DFT results

[PBEsol] CuFeO2 (C2/m), -1.2% biaxial strain in the (001) plane: volume = 11 Å³ per atom [observed: unstrained CuFeO2 (R-3m): volume = 11.41 Å³/atom (diffraction)]
[PBEsol] Al3 Co1 Pt2 (P4/mmm): volume = 13 Å³ per atom
[MACE-MPA-0 (machine-learned potential)] Al2 Ir1 (Fm-3m): volume = 17 Å³ per atom
[r2SCAN] La3S4 (Cmmm): density of states within about 0.2 eV of the Fermi level = 0.314 states/eV per atom, shear modulus (Hill average) = 30.26 GPa, Young's modulus (Hill average) = 76.65 GPa, Poisson's ratio (Hill average) = 0.267, longitudinal speed of sound in a polycrystal = 4.636 km/s, transverse speed of sound in a polycrystal = 2.616 km/s
[rev-vdW-DF2] Hf3 Se8 Ti1 (R-3m), P = 1.5 GPa: density of states within about 0.4 eV of the Fermi level = 0.201 states/eV per atom
[HSE06] In1 Tm1 Zn1 (P6₃/mmc): density of states within about 0.2 eV of the Fermi level = 0.567 states/eV per atom, spin polarisation near the Fermi level = -31.27 %, largest spin moment on one atom = 1.138 μB
[PBEsol] Cu1 Ni6 Pt1 (P4/mmm) (remark: without LO-TO splitting): top optical phonon = 285 cm⁻¹
[PET-OMat-S (machine-learned potential)] Si2 Sn1 (I4/mmm): volume = 20 Å³ per atom